DFT results

PBEsol predicts that a (100) film of CrO2 (about 9 Å thick, with Se for the outermost O) has an average nearest-neighbor distance ⟨d_NN⟩ of 1.920 Å, a thickness between the outermost atoms of 10.00 Å and a nearest-neighbour distance from a substitution site to the rest of the slab of 2.411 Å. PBE gives a Vac_Cs^0 center in CsCl-type CsH (Pm-3m, No. 221) (32-atom simulation cell, Cs-rich chemical potentials) an energy of formation of 1.9 eV. PBE+D3(BJ) predicts that SnZnTe2 (R3m, No. 160) has a calculated energy separation between the highest filled and lowest empty states of 0.196 eV. HSE06@PBE predicts that an As_O center in SiGeN2O (P2_1, No. 4) (As doping level: 25%) has a calculated widest band gap in the vicinity of the Fermi level of 1.935 eV, a calculated energy separation between the highest filled and lowest empty states of 1.800 eV, a net spin magnetic moment per cell of 1 μ_B and a largest on-site spin moment of 0.311 μ_B. WC predicts that Ti2AlN MAX phase has a density of states N(E) averaged over approximately E_F ± 0.4 eV of 0.448 states/eV per atom. PBE0 predicts that Ca2VN3 (C2/c) has a calculated lowest direct band-gap energy E_dir of 3.623 eV. PBE gives a 2D sheet of GeBiInSe4 an electron affinity of 5.0 eV. PBE+D3(BJ) predicts that a 2D sheet of BiSbSe2Te (R3m, No. 160) (2 layers thick) has an ionization potential (IP) of 5.3 eV. PBEsol+D3 gives AuCuSn2(11-20) (P-3m1, No. 164) (6.3 Å slab) a density of states N(E) averaged over approximately E_F ± 0.2 eV of 0.550 states/eV per atom. PBEsol gives B4P3N (P6_3mc, No. 186) a mean atomic volume of 10 Å³/atom. PET-MAD-S 1.6 (machine-learned potential) gives the (110) surface of Nb3Mo4 (C2/m) (9.2 Å film) an E_surf of 3.0 J m-2. r²SCAN+D3(BJ)-ATM predicts that a Vac_Se^0 center (site 3 of 5) in In6Se5S (Cm, No. 8) (pure-element reservoirs, 36-atom supercell) (remark: doubtful: it includes the strain energy of another functional's geometry) has an energy of formation of 2.6 eV. r²SCAN+D3(BJ) gives Sb substituting for Te (next to 2 Y) in Ba2YInTe5 (P21) (1 in 20) a net spin magnetic moment per cell of 1 μ_B and a largest on-site spin moment of 0.355 μ_B. PBEsol predicts that the (11-20) surface of MgHgO2 (P3m1) (5.1 Å film) has an average nearest-neighbor distance ⟨d_NN⟩ of 1.954 Å, a distance between the top and bottom atomic planes of the slab of 3.631 Å and a min. internuclear distance of 1.876 Å. PBEsol predicts that the (11-20) surface of CoFe (R-3m) (6.2 Å film) has an E_surf of 2.8 J m-2. PBE gives a Zr_Hf^0 center in HfZrCN (R3m, No. 160) (in-plane strain: +2% biaxial, plane: (0001), cell size: 28 atoms, μ_i = μ_i(pure element)) an energy of formation of 0.1 eV. LDA predicts that a 2D sheet of Ta2S5 (C2/m, No. 12) (2 layers thick) has an ionization potential (IP) of 6.1 eV. revPBE gives Cs3TlPb4Br12 (Pm, No. 6) (remark: doubtful: it includes the strain energy of another functional's geometry) a ΔH_mix relative to CsPbBr3 (Pnma) and TlPbBr3 (Pnma) of 1.100 meV atom⁻¹. SevenNet-l3i5 (machine-learned potential) predicts that AlSb (I-4m2, No. 119) has a mean atomic volume of 24 Å³/atom. In experiments on AlSb (F-43m), the volume is 28.86 Å³/atom (diffraction). PBE predicts that C substituting for P in Ga4PAs2Sb (P3m1) (1 in 4) (remark: doubtful: it includes the strain energy of another functional's geometry) has a substitutional energy of 2.6 eV. LDA predicts that ordered Cd0.5Zn0.5Se (R3m, No. 160) has a calculated lowest direct band-gap energy E_dir of 0.553 eV. Measurements on Cd0.5Zn0.5Se (alloy, F-43m) find a band gap of 2.1 eV (experimental value quoted from Adachi's 2009 compilation). LDA predicts that Sn substituting for Mo (site 1 of 2) in MoWN2 (P-6m2) (11.1% Sn) has a density of states N(E) averaged over approximately E_F ± 0.4 eV of 0.419 states/eV per atom. PET-MAD-S 1.6 (machine-learned potential) predicts that VWN2 (P-6m2, No. 187) has a single-crystal elastic constant C44 of 158.7 GPa, a Hill-averaged Poisson ratio of 0.255, a speed of sound (longitudinal, polycrystalline) of 6.851 km s⁻¹, an isotropic aggregate V_S of 3.930 km s⁻¹ and a Debye characteristic temperature from elastic data of 615.8 K. PBE gives the (11-20) surface of AgInTe2 (R3m) (9.3 Å film) an ionization potential (IP) of 5.0 eV. MACE-MPA-0+D3(BJ) (machine-learned potential) predicts that TiSiO4 (Cmmm, No. 65) has a G_VRH of 158.1 GPa, an E_Hill of 395.0 GPa, a Hill-averaged Poisson ratio of 0.249, a speed of sound (longitudinal, polycrystalline) of 10.54 km s⁻¹, an isotropic aggregate V_S of 6.094 km s⁻¹ and a Debye characteristic temperature from elastic data of 964.8 K. PBE gives CsO3Cl (Pmn21) a unit-cell edge length a of 6.554 Å, a unit-cell parameter b of 4.709 Å, a unit cell dimension c of 6.900 Å, a ρ_calc of 3.374 g/cc, an average nearest-neighbor distance ⟨d_NN⟩ of 1.869 Å and a min. internuclear distance of 1.510 Å. Experiment gives CsO3Cl (R3m) a density of 3.57 g/cm³. SevenNet-l3i5 (machine-learned potential) predicts that a Vac_Si^0 center in stishovite (SiO2) (P4_2/mnm, No. 136) (24-atom simulation cell, O-rich chemical potentials) has an energy of formation of 6.4 eV. PBE0@PBE predicts that Si(111) (12.5 Å layer with hydrogen surface passivation) has a calculated bandgap energy of 2.2 eV. Measurements on bulk Si (diamond cubic, Fd-3m) find a band gap of 1.12 eV (300 K, absorptance spectroscopy with Tauc analysis). PBE gives YLuNb2O8 (P1, No. 1) a mean atomic volume of 12 Å³/atom. PBEsol predicts that TiMo2RuN2 (Imm2, No. 44) has a unit-cell edge length a of 4.173 Å, a unit-cell parameter b of 4.179 Å, a unit cell dimension c of 7.939 Å, a ρ_calc of 8.847 g/cc, an average nearest-neighbor distance ⟨d_NN⟩ of 2.057 Å and a min. internuclear distance of 2.009 Å. rev-vdW-DF2 predicts that a sheet of TaSnSe4 (P2/m) (2 layers) has a work function of 5.6 eV. LDA gives Mn2ZnAl (P4/mmm, No. 123) a density of states N(E) averaged over approximately E_F ± 0.2 eV of 0.698 states/eV per atom, a ⟨v_F⟩ of 3.638 10⁵ m/s, a spin polarization near the Fermi level of -53.00 % and a largest on-site spin moment of 2.764 μ_B.